Simulation summary

Within GGA-PBEsol, orthorhombic barium tin antimonide Ba2SnSb2 (No. 71) is found to have a calculated band gap of 0.00 eV. SnTiSe4 (P-42c) (at 4.5 GPa) was studied in HSE (remark: doubtful), where its calculated band gap equals 0.28 eV. Within HSE, tetragonal palladium silver telluride Pd5Ag2Te (No. 107) (-1.2% [001] uniaxial strain) is found to have a calculated band gap of 0.00 eV. Within WC, IrN2 (P21/c) is found to have a calculated band gap of 0.34 eV. tetragonal barium zirconium oxide BaZrO3 (No. 140) ([110], [001] shear strain component = +2.25%) was studied in DD-PBE0, where its calculated band gap equals 4.97 eV. In experiments on unstrained BaZrO3 (Pm-3m), the band gap is 4.93 eV (powder, diffuse reflectance). orthorhombic C3Se2 (No. 64) was studied in B1WC, where its calculated band gap equals 2.07 eV. tetragonal intermetallic V5MnOs4 (No. 123) was studied in GGA-PBEsol, where its calculated band gap equals 0.00 eV. Ruddlesden-Popper Sr2TiO4 (No. 139) ([110], [001] shear strain component = +1.5%) was studied in HSE, where its calculated band gap equals 3.54 eV. Experimentally, unstrained Sr2TiO4 (Ruddlesden-Popper n=1 layered perovskite, tetragonal, I4/mmm) has a band gap of 3.33 eV (powder, UV-Vis diffuse reflectance). orthorhombic intermetallic Hf4InGa (No. 65) (+1.2% [010] uniaxial strain) was studied in r²SCAN, where its calculated band gap equals 0.00 eV. rhombohedral silver indium selenide AgInSe2 (No. 166) was studied in MGGAC, where its calculated band gap equals 0.27 eV. As measured, AgInSe2 (I-42d) has a band gap of 1.2 eV. Within r²SCAN+rVV10, BN (P-6m2) (+1% uniaxial strain along [1-100]) is found to have a calculated band gap of 4.83 eV. As measured, unstrained BN (P-6m2) has an optical gap of 6.04 eV (deep-UV cryogenic micro-photoluminescence of the exciton). Within PBEsol0, monoclinic YAsO4 (No. 14) is found to have a calculated band gap of 4.63 eV.